Simulation summary

HfTi2Ni9 (space group R-3m, #166) by r2SCAN → magnetic moment per atom 0.00 μB per atom
BaTi2Rh4Ge2 (space group P4/mmm, #123) by r2SCAN → magnetic moment per atom 0.00 μB per atom
SrRuP (space group P2_13, #198) by PBE → magnetic moment per atom 0.00 μB per atom
LiCr2O4 (space group C2/c, #15) by r²SCAN+U → magnetic moment per atom 0.00 μB per atom
W2Mn3B5 (space group Amm2) by r2SCAN → magnetic moment per atom 0.77 μB per atom
CoBe4Si (space group F-43m, #216) by r2SCAN → magnetic moment per atom 0.00 μB per atom
FeNb3Se6 (space group P6_322, #182) by r2SCAN → magnetic moment per atom 0.00 μB per atom
Mn2FeNbO6 (space group R3, #146) by r²SCAN+U → magnetic moment per atom 0.50 μB per atom
ZrNi5 (space group P6/mmm, #191) by r2SCAN → magnetic moment per atom 0.26 μB per atom
Na5Mn6Sb4P2 (space group I4/mmm, #139) by PBE → magnetic moment per atom 0.00 μB per atom
Cr5O12 (space group Fmm2, #42) by r²SCAN+rVV10 → magnetic moment per atom 0.00 μB per atom
CaZr(BO3)2 (space group R-3, #148) by r²SCAN+U → magnetic moment per atom 0.00 μB per atom
AgS2 (space group Pa-3, #205) by PBE → magnetic moment per atom 0.00 μB per atom
HoAu3 (space group P2_1/m, #11) by PBE (remark: 4f moments left out) → magnetic moment per atom 0.00 μB per atom
CdFe2O4 (space group R3m, #160) by r²SCAN+U → magnetic moment per atom 0.71 μB per atom
AgAlSi2S6 (space group P4_2/m, #84) by PBE → magnetic moment per atom 0.00 μB per atom
ZrCoNiAl (space group F-43m, #216) by PBE → magnetic moment per atom 0.00 μB per atom
VI3 (space group P63/mcm) by r²SCAN+U+rVV10 (remark: the magnetic order is undecided) → magnetic moment per atom 0.00 μB per atom [experiment: VI3 (R-3): saturation moment per atom 0.3 μB (magnetization)]
V4HO5 (space group C2, #5) by HSE06 → magnetic moment per atom 0.00 μB per atom
Ba3(AsO4)2 (space group R-3m) by r2SCAN → magnetic moment per atom 0.00 μB per atom
LuPt5P (space group P4/mmm, #123) by r2SCAN → magnetic moment per atom 0.00 μB per atom
NaAgTe (space group P4/nmm, #129) by HSEsol → magnetic moment per atom 0.00 μB per atom
Na2UF6 (space group P4/nmm, #129) by r²SCAN+U (remark: the magnetic order is undecided) → magnetic moment per atom 0.00 μB per atom
ScZr7Co16In8 (space group R3m, #160) by r2SCAN (remark: the magnetic order is undecided) → magnetic moment per atom 0.00 μB per atom